Simulation summary

| crystal | space group | case | theory | remark | result | observed |
|---|---|---|---|---|---|---|
| rhombohedral CuLiFBr | R3m | - | r²SCAN | doubtful: it includes the strain energy of another functional's geometry | E$_{f}$ -1.53 eV per atom | - |
| tetragonal CSi$_{9}$ | I$\bar{4}$m2 | - | GGA-PBEsol | doubtful | DOS within ~0.2 eV of E$_{F}$ 0.051 states/eV per atom | - |
| TlInGeCl₃I₃ | R3m, no. 160 | under biaxial strain of -3% in the (0001) plane | DFT-LDA | - | volume 28.8 Å^3/atom | - |
| CsAgF2 | P4/mmm | - | r²SCAN+D3(BJ) | - | harmonic mean of the directional hole effective masses 1.819 m_e | - |
| 3R-WS$_{2}$ | R3m | - | DFT-LDA | - | volume 17.2 Å^3/atom | volume = 17.74 Å³/atom (diffraction) |
| α-Li$_{3}$N | - | -3% biaxial strain in the (10-10) plane | GGA-PBEsol | - | volume 10.3 Å^3/atom | unstrained Li3N (P6/mmm): volume = 11.36 Å³/atom (diffraction) |
| NiFe5Pt2 | Cmmm | - | MACE-MPA-0 (machine-learned potential) | - | E$_{f}$ -0.11 eV per atom | - |
| monoclinic Al$_{2}$Ga$_{3}$InSb$_{6}$ | Cm | - | PET-MAD-S 1.6 (machine-learned potential) | - | E$_{f}$ -0.23 eV per atom | - |
| monoclinic ordered Ga$_{1.5}$Al$_{0.5}$O$_{3}$ | Cm | -1% uniaxial strain along [010] | GGA-PBEsol | - | lattice parameter along the a axis 12.27 angstrom; lattice parameter b 2.994 angstrom; cell parameter along the c axis 5.766 angstrom; crystallographic density D$_{x}$ 5.356 g/cm³; nearest-neighbor distance averaged over all atoms 1.835 angstrom; smallest first-neighbour distance of aluminum 1.779 angstrom | - |
| rhombohedral Eu$_{2}$OTe | R$\bar{3}$m | +2.4% uniaxial strain along [11-20] | GGA-PBE | - | magnetic moment per atom 3.50 μB/atom | - |
| monoclinic Sn$_{2}$C$_{3}$Si$_{3}$ | Pm | - | GGA-PBE | - | E$_{f}$ 0.67 eV per atom | - |
| CuPt | P4/mmm | at 3 GPa | vdW-DF2 | - | volume 15.1 Å^3/atom | - |
| ZnSnO3 | R32 | -3.6% biaxial strain in the (0001) plane, other dimensions held | HSE06@PBE | - | calculated band-gap energy 3.18 eV | ZnSnO3 (phase not stated): band gap = 3.5 eV (1e+20 carriers per cm³) |
| hexagonal Ag$_{2}$Sc | P6/mmm | at 3 GPa | GGA-PBEsol | without LO-TO splitting | highest Γ-point phonon frequency 192 cm⁻¹ | - |
| hexagonal In$_{2}$ZnS$_{4}$ | P6$_{3}$mc | -3% uniaxial strain along [1-100] | HSE06+D3(BJ)-ATM | - | calculated band-gap energy 0.92 eV | unstrained In2ZnS4 (hexagonal, P63mc): band gap = 2.5 eV (powder, 300 K, UV-Vis diffuse reflectance) |
| orthorhombic CuBa$_{2}$Tl$_{2}$O$_{6}$ | Cmce | -1.6% biaxial strain in the (001) plane | GGA-PBE | - | volume 16.4 Å^3/atom | unstrained CuBa2Tl2O6 (Cmce): volume = 15.87 Å³/atom (diffraction) |
| orthorhombic FeAgF$_{4}$ | Cmmm | -1.5% uniaxial strain along [100] | GGA-PBEsol | - | longest Fe–neighbour distance in the first coordination sphere 2.018 angstrom; mean lateral strain ε$_{lat}$ 0.520 % | - |
| tetragonal NbTaTl$_{2}$O$_{6}$ | P4/mmm | - | MACE-MPA-0+D3(BJ) (machine-learned potential) | without LO-TO splitting | highest Γ-point phonon frequency 692 cm⁻¹ | - |
| monoclinic Ge$_{4}$SSe$_{2}$Te | Pm | +1% uniaxial strain along [010] | GLLB-SC | doubtful | electron effective mass 0.26 m_e | - |
| Hf2S | P63/mmc | -0.75% biaxial strain in the (11-20) plane | PET-MAD-S 1.6 (machine-learned potential) | - | volume 19.3 Å^3/atom | - |
| monoclinic Sn$_{2}$CdGeO$_{4}$ | Cm | at 3 GPa | optB88-vdW | doubtful | harmonic mean of the directional hole effective masses 1.569 m_e | - |
| tetragonal FeMn | P4/mmm | +0.8% uniaxial strain along [001] | r²SCAN | doubtful | DOS within ~0.2 eV of E$_{F}$ 1.404 states/eV per atom; avg. Fermi velocity v$_{F}$ 3.330 10⁵ m/s; strain energy 0.498 meV/atom; tension-positive uniaxial stress 2.228 GPa | - |
| SnSSe | - | sheet | r²SCAN | doubtful | valence band maximum below the vacuum level 6.71 eV | - |
| NaZnHCl₂ | Pmmm | P = 10 GPa | GGA-PBEsol | - | harmonic mean of the directional hole effective masses 0.975 m_e | - |